Relaxed structures from a DFT study of Br on O's site in Y3Al5O12 (Ia-3d)

They can include metastable forms and reference structures, such as a clean host or a free molecule. Learned potentials proposed many of the starting structures, and made any amorphous part.

A periodic cell (Al40BrO95Y24, charge +4, atomic moments summing to 0.9 μB), relaxed in r2SCAN:
160
Lattice="0 0 -12.0104 0 12.0104 0 12.0104 0 0" pbc="T T T"
Al 11.979 0.029 -11.96
Al 6.186 0.054 -11.968
Al 9.051 1.523 -11.995
Y 8.999 4.509 -11.992
Al 12.001 5.992 -11.997
Y 3.007 7.487 -12
Al 8.983 7.492 -12.002
Y 9.029 10.486 -11.969
Y 3.005 1.555 -11.811
Al 2.98 10.5 -11.826
O 5.384 1.742 -11.646
O 6.588 4.197 -11.644
O 0.619 7.785 -11.641
O 11.406 10.227 -11.636
O 7.858 0.382 -11.377
O 4.199 5.634 -11.424
O 10.214 6.372 -11.406
O 1.771 11.654 -11.3
O 9.634 2.645 -10.775
O 2.381 3.417 -10.758
O 8.383 8.637 -10.797
O 3.658 9.346 -10.772
Al 6.006 2.986 -10.499
Y 11.987 3.032 -10.481
Al 0.009 8.999 -10.509
Y 6.026 8.978 -10.498
O 5.576 11.45 -10.293
O 11.624 0.646 -10.235
O 0.356 5.397 -10.218
O 6.373 6.601 -10.226
O 3.37 1.233 -9.586
O 8.642 4.787 -9.595
O 2.641 7.219 -9.623
O 9.356 10.796 -9.642
O 7.225 2.381 -9.376
O 4.785 3.605 -9.384
O 10.792 8.41 -9.383
O 1.239 9.605 -9.396
Al 10.469 0.016 -9.077
Al 4.51 0.007 -8.999
Y 7.509 0.002 -8.979
Al 2.995 3.044 -8.985
Al 9.01 3.004 -8.989
Al 1.496 6.016 -9.019
Y 4.514 6.007 -9.016
Al 7.507 6.009 -9.001
Y 10.496 6.01 -9.004
Al 3.011 8.988 -8.984
Al 9.002 9.012 -9
Y 1.495 12.001 -9.022
O 1.223 2.392 -8.612
O 10.799 3.577 -8.576
O 4.794 8.402 -8.624
O 7.213 9.643 -8.639
O 9.385 1.21 -8.367
O 2.624 4.808 -8.384
O 8.633 7.235 -8.399
O 3.376 10.801 -8.407
O 11.606 11.367 -7.907
O 5.645 0.598 -7.791
O 6.376 5.398 -7.786
O 0.368 6.637 -7.803
Al 0.033 2.997 -7.463
Y 6.022 3.033 -7.507
Al 6.011 9.016 -7.5
Y 12.005 8.973 -7.535
O 3.624 2.667 -7.23
O 8.388 3.365 -7.205
O 2.379 8.65 -7.223
O 9.624 9.405 -7.218
O 1.766 0.367 -6.655
O 10.219 5.656 -6.594
O 4.215 6.373 -6.631
O 7.825 11.659 -6.586
O 0.603 4.258 -6.359
O 6.619 7.802 -6.371
O 5.409 10.234 -6.365
Al 11.929 11.928 -6.272
O 11.524 1.765 -6.219
Al 3.043 1.479 -6.114
Y 3.011 4.562 -6.057
Y 8.963 1.521 -5.971
Al 8.967 4.54 -6.025
Al 6.006 6.019 -6.004
Al 0 6.083 -6.032
Al 3.001 7.503 -6.042
Y 8.997 7.528 -6.004
Y 3.023 10.484 -6.031
Al 9.043 10.527 -5.986
Al 6.033 12.003 -6.029
O 6.587 1.788 -5.617
O 5.373 4.231 -5.621
O 11.421 7.85 -5.639
O 0.589 10.308 -5.631
O 4.211 0.362 -5.431
O 7.772 5.654 -5.388
O 1.781 6.397 -5.407
O 10.301 11.679 -5.379
O 2.478 2.612 -4.802
O 9.551 3.41 -4.778
O 3.638 8.609 -4.839
O 8.421 9.412 -4.772
Al 5.973 3.015 -4.497
Y 11.772 3.346 -4.486
Y 6.047 8.997 -4.506
Al 0.003 9.062 -4.497
O 11.609 5.523 -4.216
O 5.633 6.635 -4.21
O 6.402 11.415 -4.22
Br 1.147 0.915 -3.951
O 8.646 1.201 -3.584
O 3.357 4.848 -3.617
O 9.355 7.247 -3.6
O 2.734 10.704 -3.565
O 4.72 2.407 -3.353
O 1.223 8.437 -3.36
O 10.79 9.649 -3.355
O 7.187 3.582 -3.348
Y 4.58 0.034 -3.159
Al 3.084 8.919 -3.11
Al 8.968 2.997 -2.966
Al 3.023 3.176 -2.989
Al 4.51 6.043 -2.996
Y 7.494 6.01 -2.999
Y 1.48 6.075 -3.003
Al 10.466 6.052 -2.97
Al 8.993 9.009 -2.995
Al 7.508 12.007 -2.974
Y 10.468 11.976 -2.905
O 1.197 3.632 -2.688
O 2.341 1.099 -2.618
O 10.791 2.38 -2.638
O 7.234 8.421 -2.614
O 4.802 9.576 -2.643
O 9.376 4.785 -2.402
O 3.36 7.246 -2.373
O 8.648 10.812 -2.35
Al 2.102 11.216 -2.016
O 6.328 0.574 -1.768
O 5.604 5.379 -1.786
O 11.626 6.619 -1.773
O 0.385 11.384 -1.744
Al 0.015 2.992 -1.499
Y 6.001 3.016 -1.486
Y 11.91 8.918 -1.48
Al 6.005 9.008 -1.494
O 8.39 2.619 -1.198
O 3.515 3.3 -1.207
O 9.604 8.633 -1.202
O 2.292 9.546 -1.183
O 3.641 11.694 -1.009
O 10.242 0.376 -0.609
O 1.779 5.643 -0.629
O 7.777 6.359 -0.609
O 0.654 1.782 -0.371
O 11.412 4.207 -0.375
O 5.396 7.79 -0.368
O 6.541 10.268 -0.365
Al 2.971 4.513 0
Al 5.997 6 0.001

A periodic cell (Al20BrO47Y12, charge +3), relaxed in r2SCAN with forces of up to 0.24 eV/Å left:
80
Lattice="6.0052 6.0052 -6.0052 6.0052 6.0052 6.0052 6.0052 -6.0052 -6.0052" pbc="T T T"
O 11.587 0.622 -10.276
Al 10.437 0.002 -9.109
Al 9.006 -2.985 -8.848
O 13.229 2.407 -8.663
O 9.353 1.245 -8.421
Al 12.041 3.03 -7.524
O 8.345 3.74 -7.321
O 7.811 -0.333 -6.646
O 6.575 -4.219 -6.398
O 11.413 1.824 -6.365
O 12.666 4.245 -6.37
Al 11.925 -0.019 -6.293
Al 9.01 -1.446 -5.984
Y 8.977 1.523 -6.041
Y 14.998 4.578 -6.025
Al 9.031 4.575 -5.907
O 6.618 1.83 -5.686
O 7.768 5.7 -5.471
O 10.26 -0.283 -5.403
O 13.78 6.409 -5.401
O 8.398 -2.576 -4.789
O 14.181 2.227 -4.755
O 9.529 3.357 -4.8
Y 6.017 -2.982 -4.545
Al 5.97 3.031 -4.547
Y 11.751 3.327 -4.524
O 6.389 -0.58 -4.281
O 11.618 5.496 -4.216
O 15.299 4.745 -3.667
O 8.608 1.221 -3.646
O 9.354 7.251 -3.586
O 4.7 2.432 -3.439
O 7.182 3.611 -3.405
O 13.228 8.471 -3.371
Y 4.569 0.048 -3.122
Y 7.471 6 -3.1
Al 8.965 -2.973 -3.028
Al 7.48 0.021 -3.038
Y 10.4 -0.01 -2.973
Al 8.945 2.992 -2.998
Al 10.474 6.044 -2.986
Y 13.477 6.059 -3.013
O 4.818 -2.408 -2.651
O 10.746 2.382 -2.673
O 13.21 3.559 -2.698
O 9.364 4.784 -2.456
O 8.608 -1.181 -2.399
O 2.776 1.069 -2.145
O 5.558 5.37 -1.921
O 6.354 0.637 -1.829
O 11.617 6.654 -1.797
Y 5.991 3.004 -1.534
Al 11.987 2.971 -1.54
Y 11.922 8.993 -1.529
O 8.35 2.647 -1.235
O 3.621 3.422 -1.177
O 9.564 8.705 -1.187
O 7.759 6.335 -0.778
O 10.163 0.37 -0.65
O 4.272 -0.388 -0.518
O 11.411 4.229 -0.434
Al 9.017 7.405 -0.198
Al 12.02 6 -0.05
Al 6.02 0.072 -0.034
Al 11.947 0.054 -0.012
Al 8.972 1.52 -0.034
Y 9.022 4.48 -0.044
Y 3.077 1.556 0.08
O 6.559 4.314 0.344
O 11.375 10.259 0.327
O 5.428 1.844 0.355
O 10.217 6.373 0.527
O 9.631 2.626 1.156
Al 6.003 3.072 1.491
Br 7.029 6.899 1.871
O 8.756 4.753 2.375
O 4.747 3.637 2.614
Al 9.074 2.987 2.906
Al 7.972 5.425 3.803
O 6.278 5.422 4.138

A periodic cell (Al20BrO47Y12, charge +2, atomic moments summing to 0.9 μB), relaxed in r2SCAN with forces of up to 0.23 eV/Å left:
80
Lattice="6.0052 6.0052 -6.0052 6.0052 6.0052 6.0052 6.0052 -6.0052 -6.0052" pbc="T T T"
O 11.616 0.634 -10.271
Al 10.465 0.022 -9.1
Al 9.012 -2.994 -8.966
O 13.245 2.409 -8.682
O 9.37 1.259 -8.417
Al 12.052 3.028 -7.544
O 8.371 3.739 -7.351
O 7.819 -0.334 -6.662
O 6.587 -4.226 -6.413
O 11.415 1.82 -6.402
O 12.658 4.246 -6.397
Al 11.95 -0.023 -6.279
Al 9.017 -1.467 -6.032
Y 9.012 1.52 -6.044
Y 15.002 4.542 -6.025
Al 9.048 4.572 -5.932
O 6.646 1.827 -5.696
O 10.256 -0.309 -5.454
O 7.788 5.685 -5.446
O 13.791 6.401 -5.416
O 8.412 -2.587 -4.817
O 14.431 2.537 -4.783
O 9.568 3.359 -4.818
Y 6.03 -2.982 -4.556
Al 6.004 3.013 -4.54
Y 11.822 3.283 -4.538
O 6.406 -0.58 -4.286
O 11.639 5.478 -4.226
O 15.333 4.792 -3.659
O 8.636 1.218 -3.65
O 9.382 7.251 -3.62
O 4.764 2.405 -3.418
O 7.214 3.61 -3.409
O 13.236 8.462 -3.38
Y 4.571 0.037 -3.112
Y 7.508 6.014 -3.087
Al 8.995 -2.978 -3.044
Al 7.503 0.016 -3.047
Al 8.974 2.996 -3.01
Al 10.495 6.044 -3.002
Y 13.499 6.05 -3.025
Y 10.423 -0.01 -2.95
O 4.836 -2.404 -2.674
O 10.756 2.401 -2.669
O 13.217 3.581 -2.697
O 9.381 4.793 -2.461
O 8.621 -1.195 -2.413
O 2.752 1.038 -2.181
O 5.594 5.38 -1.924
O 6.377 0.628 -1.835
O 11.639 6.641 -1.807
Y 6.005 2.995 -1.546
Al 12.004 2.981 -1.547
Y 11.921 8.988 -1.529
O 8.375 2.646 -1.247
O 3.61 3.399 -1.236
O 9.602 8.68 -1.237
O 7.793 6.376 -0.757
O 10.184 0.367 -0.64
O 4.284 -0.378 -0.535
O 11.423 4.229 -0.429
Y 9.03 4.501 -0.058
Al 12.035 6.003 -0.054
Al 9.025 7.472 -0.111
Al 11.963 0.03 0.005
Al 6.031 0.062 -0.042
Y 3.073 1.547 0.032
Al 8.986 1.516 -0.045
O 5.435 1.835 0.341
O 6.585 4.277 0.3
O 11.368 10.235 0.366
O 10.24 6.383 0.535
O 9.643 2.619 1.148
Al 6.021 3.062 1.471
Br 6.849 6.781 1.867
O 8.766 4.736 2.338
O 4.773 3.647 2.588
Al 9.086 2.99 2.899
Al 7.919 5.432 3.718
O 6.269 5.346 4.241

A periodic cell (Al20BrO47Y12, charge +5), relaxed in r2SCAN with forces of up to 0.16 eV/Å left:
80
Lattice="6.0052 6.0052 -6.0052 6.0052 6.0052 6.0052 6.0052 -6.0052 -6.0052" pbc="T T T"
O 11.601 0.671 -10.235
Al 10.454 0.048 -9.086
Al 9.055 -2.773 -8.886
O 13.242 2.399 -8.593
O 9.349 1.227 -8.367
Al 12.041 2.987 -7.455
O 8.222 3.565 -7.184
O 7.805 -0.345 -6.629
O 6.658 -4.197 -6.385
O 12.565 4.306 -6.372
Al 11.899 -0.086 -6.281
O 11.526 1.765 -6.196
Al 5.967 -5.9 -5.952
Al 8.998 -1.46 -5.967
Y 8.944 1.512 -5.984
Y 15.058 4.566 -6.049
Al 8.906 4.527 -5.822
O 6.577 1.788 -5.64
O 10.259 -0.313 -5.394
O 13.861 6.407 -5.401
O 7.727 5.698 -5.325
O 14.182 2.333 -4.805
O 9.575 3.372 -4.77
O 8.393 -2.558 -4.736
Y 6.02 -2.974 -4.482
Al 5.972 3.048 -4.546
Y 11.777 3.342 -4.491
O 11.537 5.541 -4.316
O 6.392 -0.597 -4.24
O 15.331 4.824 -3.695
O 8.631 1.211 -3.621
O 9.342 7.264 -3.574
O 4.679 2.472 -3.422
O 7.191 3.595 -3.395
O 13.24 8.43 -3.386
Y 4.593 0.061 -3.186
Al 8.967 -2.961 -2.977
Al 7.497 0.013 -3.003
Y 10.434 -0.031 -2.982
Al 8.964 2.984 -2.97
Y 7.465 5.996 -3.021
Al 10.461 6.045 -2.993
Y 13.482 6.088 -3.008
O 10.793 2.379 -2.655
O 13.223 3.645 -2.691
O 4.796 -2.499 -2.577
O 9.37 4.786 -2.432
O 8.629 -1.174 -2.347
Al 2.174 -0.814 -2.032
O 5.54 5.346 -1.907
O 6.32 0.618 -1.806
O 11.623 6.617 -1.807
Y 6.005 2.993 -1.528
Al 12.014 3.006 -1.509
Y 11.921 8.914 -1.529
O 8.363 2.631 -1.224
O 3.571 3.36 -1.164
O 9.579 8.681 -1.175
O 3.661 -0.332 -0.985
O 10.249 0.37 -0.665
O 7.728 6.306 -0.666
O 11.41 4.224 -0.387
Al 9.001 7.402 -0.182
Al 9.049 1.516 -0.054
Al 6.18 0.126 -0.012
Y 9.02 4.468 -0.02
Al 12.021 5.982 -0.037
Y 3.021 1.578 0.198
O 5.405 1.8 0.349
O 11.435 10.283 0.274
O 6.545 4.295 0.372
O 10.202 6.368 0.544
O 9.669 2.604 1.159
Al 5.995 3.048 1.504
Br 7.307 7.005 2.163
O 8.805 4.706 2.424
O 4.76 3.623 2.647
Al 9.102 2.903 2.88
O 8.49 7.202 3.44
O 6.48 5.581 3.941

A periodic cell (Al20BrO47Y12, charge +5), relaxed in r2SCAN with forces of up to 0.31 eV/Å left:
80
Lattice="6.0052 6.0052 -6.0052 6.0052 6.0052 6.0052 6.0052 -6.0052 -6.0052" pbc="T T T"
O 11.595 0.659 -10.247
Al 10.447 0.021 -9.102
Al 9.035 -2.817 -8.881
O 13.228 2.41 -8.606
O 9.354 1.211 -8.379
Al 12.009 3.005 -7.488
O 8.286 3.534 -7.169
O 7.803 -0.362 -6.638
O 6.694 -4.232 -6.372
O 12.542 4.304 -6.389
Al 11.85 -0.072 -6.302
O 11.478 1.769 -6.267
Al 8.994 -1.473 -5.973
Y 8.941 1.497 -5.977
Y 15.057 4.564 -6.039
Al 8.964 4.511 -5.809
O 6.582 1.776 -5.638
O 10.252 -0.328 -5.405
O 13.857 6.403 -5.37
O 7.749 5.649 -5.299
O 14.17 2.399 -4.903
O 9.609 3.348 -4.752
O 8.388 -2.56 -4.736
Y 6.016 -2.992 -4.501
Al 5.961 3 -4.514
Y 11.835 3.27 -4.5
O 11.532 5.495 -4.321
O 6.393 -0.602 -4.237
O 15.316 4.793 -3.674
O 8.656 1.195 -3.622
O 9.338 7.247 -3.555
O 4.671 2.418 -3.388
O 7.197 3.556 -3.38
O 13.235 8.428 -3.364
Y 4.606 0.026 -3.136
Y 7.454 5.976 -3.052
Al 15.062 8.905 -3.074
Al 8.976 -2.946 -2.99
Al 7.518 0.004 -3.006
Y 10.508 -0.038 -2.958
Al 8.979 2.949 -2.98
Al 10.471 6.022 -2.998
Y 13.468 6.063 -2.994
O 10.848 2.32 -2.673
O 13.227 3.61 -2.701
O 4.761 -2.435 -2.613
O 8.653 -1.173 -2.35
O 9.366 4.769 -2.423
Al 2.091 -0.76 -1.912
O 5.543 5.32 -1.922
O 6.337 0.608 -1.799
O 11.612 6.61 -1.803
Y 6.006 2.975 -1.52
Al 12.052 2.953 -1.515
Y 11.934 8.96 -1.5
O 8.382 2.612 -1.225
O 3.561 3.325 -1.157
O 9.618 8.712 -1.227
O 3.665 -0.306 -0.968
O 7.725 6.345 -0.673
O 10.228 0.376 -0.628
O 11.424 4.191 -0.406
Al 9.069 7.425 -0.262
Y 9.067 4.45 -0.093
Al 11.971 0.035 0.032
Al 6.185 0.112 0.003
Al 9.039 1.518 -0.016
Al 12.033 5.974 -0.039
Y 3.025 1.563 0.235
O 5.425 1.796 0.36
O 6.57 4.329 0.386
O 11.366 10.237 0.374
O 10.216 6.36 0.524
O 9.629 2.652 1.186
Al 6.013 3.05 1.506
Br 7.667 6.763 1.817
O 8.664 4.751 2.5
O 4.774 3.63 2.623
O 8.422 7.159 3.379
O 6.383 5.405 4.24

A periodic cell (Al40BrO95Y24, charge +4, atomic moments summing to 0.9 μB), relaxed in r2SCAN with forces of up to 0.11 eV/Å left:
160
Lattice="0 0 -12.0104 0 12.0104 0 12.0104 0 0" pbc="T T T"
Al 6.092 0.012 -11.977
Al 9.032 1.513 -12
Al 2.964 4.515 -11.978
Y 9 4.504 -11.991
Al 6.002 6.004 -12.006
Al 12.007 5.989 -11.993
Y 3.025 7.486 -11.988
Al 8.983 7.492 -11.996
Y 8.999 10.5 -11.986
Al 11.972 0.087 -11.931
Y 3.081 1.529 -11.794
O 0.624 7.798 -11.66
O 11.473 10.259 -11.73
Al 2.966 10.505 -11.735
O 5.429 1.791 -11.612
O 6.597 4.218 -11.638
O 7.822 0.379 -11.405
O 4.199 5.638 -11.406
O 10.222 6.374 -11.41
O 1.749 11.686 -11.335
O 9.628 2.637 -10.78
O 8.4 8.634 -10.788
O 2.388 3.403 -10.74
O 3.619 9.287 -10.731
Al 6.024 3.017 -10.477
Y 12 3.035 -10.487
Al 0.018 9.033 -10.538
Y 6.032 8.984 -10.492
O 11.626 0.654 -10.214
O 0.363 5.399 -10.222
O 6.377 6.611 -10.223
O 5.66 11.399 -10.188
O 8.647 4.795 -9.601
O 2.631 7.202 -9.604
O 9.377 10.807 -9.649
O 3.389 1.223 -9.524
O 7.238 2.4 -9.361
O 10.804 8.433 -9.412
O 1.234 9.625 -9.403
O 4.788 3.6 -9.344
Y 7.523 0.01 -8.989
Al 10.481 0.023 -9.047
Al 2.993 3.03 -8.964
Al 9.016 3.014 -8.991
Al 1.493 6.002 -9.007
Y 4.516 6.008 -9.018
Al 7.514 6.016 -9.002
Y 10.502 6.012 -9.011
Al 3.007 8.97 -8.977
Al 9.013 9.016 -9.008
Y 1.5 12.009 -9.005
Al 4.53 11.999 -8.964
O 1.223 2.385 -8.604
O 10.806 3.6 -8.588
O 4.797 8.393 -8.607
O 7.237 9.624 -8.627
O 9.393 1.226 -8.371
O 2.623 4.796 -8.372
O 8.652 7.232 -8.396
O 3.376 10.788 -8.399
O 11.613 11.385 -7.868
O 5.66 0.622 -7.773
O 6.386 5.403 -7.785
O 0.361 6.63 -7.801
Al 0.025 2.999 -7.468
Y 6.035 3.026 -7.491
Al 6.023 9.011 -7.501
Y 11.996 8.988 -7.538
O 3.578 2.666 -7.15
O 8.394 3.377 -7.202
O 2.364 8.639 -7.227
O 9.641 9.404 -7.223
O 1.755 0.334 -6.629
O 10.224 5.643 -6.583
O 4.209 6.353 -6.645
O 7.841 11.662 -6.602
O 6.624 7.796 -6.37
O 5.423 10.235 -6.372
O 11.48 1.788 -6.251
O 0.626 4.246 -6.349
Al 11.953 11.957 -6.212
Al 3.008 1.428 -6.095
Y 3.015 4.57 -6.065
Al 3.001 7.488 -6.065
Y 8.975 1.525 -5.995
Al 8.964 4.541 -6.015
Al 6.013 6.018 -6.007
Al 0 6.074 -6.033
Y 9.007 7.526 -6.012
Y 3.023 10.46 -6.041
Al 9.053 10.527 -5.996
Al 6.054 12.001 -6.04
O 6.584 1.791 -5.6
O 5.371 4.237 -5.624
O 11.424 7.836 -5.635
O 0.584 10.294 -5.625
O 4.219 0.351 -5.443
O 7.774 5.657 -5.382
O 1.781 6.4 -5.405
O 10.294 11.685 -5.363
O 3.685 8.563 -4.87
O 9.541 3.409 -4.774
O 8.429 9.403 -4.788
O 2.243 2.363 -4.688
Al 5.955 3.021 -4.495
Y 11.759 3.308 -4.5
Y 6.077 8.998 -4.516
Al 0.002 9.056 -4.5
O 6.439 11.393 -4.252
O 11.609 5.496 -4.216
O 5.637 6.628 -4.215
Br 1.213 0.991 -3.706
O 3.348 4.869 -3.662
O 2.775 10.631 -3.664
O 8.619 1.216 -3.596
O 9.355 7.234 -3.605
O 4.643 2.431 -3.391
O 10.772 9.622 -3.365
O 7.161 3.582 -3.339
O 1.232 8.453 -3.341
Y 4.592 0.024 -3.225
Al 3.144 8.883 -3.168
Al 7.491 0.005 -2.981
Al 8.95 3 -2.967
Al 4.515 6.047 -3.004
Y 7.488 6.007 -2.992
Al 10.458 6.03 -2.979
Y 1.466 6.083 -3.012
Al 8.987 8.999 -3.006
Y 10.402 11.979 -2.973
Al 3.049 3.28 -2.925
O 1.227 3.656 -2.659
O 10.777 2.402 -2.645
O 7.235 8.405 -2.628
O 4.82 9.585 -2.637
O 9.359 4.782 -2.4
O 3.362 7.245 -2.379
O 8.629 10.81 -2.374
Al 2.043 11.09 -2.159
O 0.379 11.518 -2.059
O 6.301 0.586 -1.803
O 5.592 5.383 -1.785
O 11.62 6.609 -1.782
O 3.035 0.465 -1.723
Al 0.007 2.996 -1.504
Y 6.001 3 -1.466
Y 11.861 8.87 -1.5
Al 6.03 9.009 -1.486
O 8.382 2.623 -1.199
O 3.539 3.341 -1.186
O 9.597 8.628 -1.206
O 2.322 9.649 -1.164
O 10.245 0.373 -0.619
O 1.784 5.648 -0.625
O 7.778 6.364 -0.61
O 0.634 1.787 -0.382
O 11.414 4.215 -0.379
O 5.392 7.792 -0.37
O 6.649 10.224 -0.356
O 4.298 11.535 -0.218

A periodic cell (Al40BrO95Y24, charge +4, atomic moments summing to 0.9 μB), relaxed in r2SCAN with forces of up to 0.11 eV/Å left:
160
Lattice="0 0 -12.0104 0 12.0104 0 12.0104 0 0" pbc="T T T"
Al 6.097 0.016 -11.985
Al 11.982 0.07 -11.97
Al 9.033 1.515 -12.006
Al 2.97 4.519 -11.974
Y 9.007 4.505 -11.999
Al 0.004 5.989 -12.003
Y 3.029 7.487 -11.995
Al 8.988 7.492 -12.004
Y 9.003 10.502 -11.989
Y 3.084 1.528 -11.801
Al 2.985 10.501 -11.754
O 0.634 7.799 -11.668
O 11.459 10.248 -11.714
O 5.435 1.792 -11.618
O 6.601 4.22 -11.645
O 7.824 0.382 -11.408
O 4.205 5.643 -11.409
O 10.229 6.375 -11.42
O 1.762 11.674 -11.35
O 9.633 2.64 -10.788
O 8.405 8.632 -10.794
O 2.392 3.402 -10.745
O 3.626 9.287 -10.739
Al 6.028 3.018 -10.484
Y 12.002 3.027 -10.498
Al 0.021 9.024 -10.539
Y 6.038 8.983 -10.5
O 11.634 0.647 -10.237
O 0.369 5.398 -10.231
O 6.382 6.609 -10.232
O 5.66 11.398 -10.198
O 9.377 10.806 -9.653
O 8.652 4.794 -9.609
O 2.635 7.201 -9.61
O 3.391 1.22 -9.531
O 7.241 2.4 -9.367
O 4.791 3.599 -9.352
O 10.807 8.425 -9.412
O 1.238 9.618 -9.406
Al 10.487 0.023 -9.066
Y 7.527 0.01 -8.995
Al 2.996 3.03 -8.973
Al 9.021 3.012 -9
Al 1.497 6 -9.015
Y 4.52 6.009 -9.025
Al 7.519 6.015 -9.01
Y 10.509 6.01 -9.019
Al 3.012 8.968 -8.983
Al 9.017 9.015 -9.013
Y 1.502 11.999 -9.026
Al 4.532 11.996 -8.972
O 1.227 2.384 -8.613
O 10.811 3.6 -8.598
O 4.802 8.39 -8.614
O 7.239 9.624 -8.634
O 9.399 1.225 -8.383
O 2.628 4.796 -8.377
O 8.655 7.231 -8.401
O 3.38 10.784 -8.406
O 11.616 11.385 -7.883
O 5.659 0.619 -7.779
O 6.389 5.402 -7.793
O 0.367 6.627 -7.806
Al 0.031 3.001 -7.478
Y 6.04 3.026 -7.498
Al 6.026 9.01 -7.507
Y 12.001 8.987 -7.543
O 3.584 2.67 -7.158
O 8.397 3.373 -7.211
O 2.371 8.636 -7.23
O 9.645 9.403 -7.228
O 1.76 0.327 -6.651
O 10.23 5.641 -6.588
O 4.212 6.356 -6.647
O 7.844 11.662 -6.608
O 0.634 4.245 -6.354
O 6.625 7.794 -6.376
O 5.424 10.233 -6.378
O 11.482 1.79 -6.264
Al 11.954 11.957 -6.227
Al 3.02 1.414 -6.127
Y 3.021 4.574 -6.073
Al 3.005 7.49 -6.062
Y 8.98 1.522 -6.003
Al 8.966 4.54 -6.024
Al 6.018 6.016 -6.014
Al 0.006 6.074 -6.04
Y 9.01 7.526 -6.018
Y 3.022 10.455 -6.046
Al 9.057 10.527 -6.002
Al 6.057 11.999 -6.045
O 6.584 1.79 -5.605
O 5.371 4.236 -5.629
O 11.43 7.833 -5.641
O 0.587 10.294 -5.633
O 4.221 0.347 -5.447
O 7.777 5.655 -5.39
O 1.785 6.399 -5.407
O 10.298 11.685 -5.372
O 3.681 8.569 -4.866
O 9.541 3.408 -4.782
O 8.43 9.402 -4.795
O 2.235 2.337 -4.714
Al 5.955 3.019 -4.5
Y 11.753 3.312 -4.51
Y 6.078 9 -4.522
Al 0.005 9.056 -4.506
O 6.441 11.395 -4.258
O 11.614 5.496 -4.219
O 5.64 6.631 -4.224
Br 1.223 1 -3.77
O 3.353 4.871 -3.664
O 2.761 10.64 -3.664
O 8.628 1.215 -3.603
O 9.358 7.234 -3.612
O 4.637 2.433 -3.397
O 10.775 9.624 -3.375
O 7.163 3.579 -3.347
O 1.232 8.452 -3.346
Y 4.593 0.014 -3.222
Al 3.139 8.897 -3.157
Al 7.497 0.006 -2.99
Al 8.955 2.998 -2.975
Y 7.492 6.007 -3
Al 10.463 6.033 -2.984
Y 1.469 6.091 -3.016
Al 4.519 6.055 -3.011
Al 8.99 9 -3.014
Y 10.414 11.975 -2.968
Al 3.064 3.29 -2.908
O 10.786 2.4 -2.654
O 1.242 3.64 -2.672
O 7.238 8.406 -2.636
O 4.826 9.596 -2.646
O 9.363 4.782 -2.41
O 3.365 7.25 -2.383
O 8.634 10.809 -2.383
Al 2.025 11.106 -2.159
O 0.355 11.47 -1.971
O 6.308 0.589 -1.812
O 5.595 5.384 -1.795
O 11.625 6.612 -1.788
O 3.02 0.489 -1.743
Al 0.016 2.993 -1.514
Y 6.01 3.001 -1.47
Y 11.862 8.887 -1.5
Al 6.035 9.013 -1.494
O 8.385 2.625 -1.207
O 3.555 3.35 -1.18
O 9.599 8.629 -1.214
O 2.348 9.646 -1.187
O 10.241 0.376 -0.626
O 1.793 5.647 -0.634
O 7.783 6.364 -0.618
O 0.645 1.786 -0.393
O 11.422 4.213 -0.391
O 5.396 7.795 -0.379
O 6.652 10.227 -0.362
O 4.303 11.543 -0.246
Al 6.006 6.007 -0.005

A periodic cell (Al20BrO47Y12, charge +5), relaxed in HSE06 with forces of up to 0.19 eV/Å left:
80
Lattice="6.0052 6.0052 -6.0052 6.0052 6.0052 6.0052 6.0052 -6.0052 -6.0052" pbc="T T T"
Al 11.929 0.115 -11.801
O 11.588 0.683 -10.143
Al 10.441 0.02 -9.024
Al 14.985 3.023 -8.979
Al 9.042 -2.821 -8.937
O 13.255 2.39 -8.589
O 9.321 1.204 -8.345
Al 12.042 2.959 -7.449
O 8.107 3.592 -7.156
O 7.813 -0.36 -6.618
O 6.626 -4.244 -6.372
O 12.559 4.287 -6.375
O 11.524 1.746 -6.192
Al 9.007 -1.486 -5.981
Y 8.952 1.488 -5.979
Y 15.044 4.519 -6.039
Al 8.848 4.529 -5.806
O 6.584 1.763 -5.631
O 10.257 -0.332 -5.383
O 13.88 6.379 -5.417
O 7.7 5.718 -5.285
O 14.241 2.401 -4.783
O 9.568 3.363 -4.793
O 8.405 -2.583 -4.744
Y 6.032 -2.968 -4.467
Al 5.997 3.042 -4.547
Y 11.798 3.311 -4.494
O 11.557 5.516 -4.313
O 6.386 -0.621 -4.225
O 15.341 4.812 -3.684
O 8.62 1.192 -3.623
O 9.357 7.244 -3.582
O 4.723 2.468 -3.419
O 7.206 3.601 -3.394
O 13.243 8.409 -3.38
Y 4.602 0.091 -3.201
Al 7.487 -0.005 -2.991
Y 10.392 -0.039 -2.99
Al 8.967 2.978 -2.977
Y 7.485 6.009 -2.972
Al 10.47 6.02 -3.001
Y 13.481 6.039 -3.01
O 10.788 2.357 -2.664
O 13.2 3.64 -2.681
O 4.797 -2.562 -2.577
O 9.372 4.777 -2.427
O 8.623 -1.188 -2.338
Al 2.211 -0.876 -2.066
O 5.554 5.327 -1.876
O 6.309 0.607 -1.803
O 11.637 6.575 -1.807
Y 6.011 2.983 -1.527
Al 12.005 2.976 -1.505
Y 11.894 8.809 -1.517
O 8.374 2.617 -1.231
O 3.564 3.334 -1.185
O 9.587 8.652 -1.176
O 3.623 -0.354 -0.985
O 10.28 0.328 -0.658
O 7.744 6.299 -0.645
O 11.417 4.197 -0.374
Al 5.912 5.907 -0.245
Al 9.061 1.488 -0.077
Al 8.991 7.419 -0.122
Al 6.191 0.108 -0.006
Y 9.038 4.456 -0.023
Al 12.028 5.952 -0.028
Y 3.017 1.56 0.187
O 5.405 1.787 0.347
O 11.465 10.276 0.253
O 6.56 4.272 0.375
O 10.209 6.354 0.545
O 9.687 2.569 1.134
Al 6.001 3.036 1.509
Br 7.303 6.962 2.204
O 8.869 4.672 2.405
O 4.781 3.619 2.676
Al 9.124 2.853 2.836
O 8.529 7.243 3.402
O 6.601 5.726 3.514
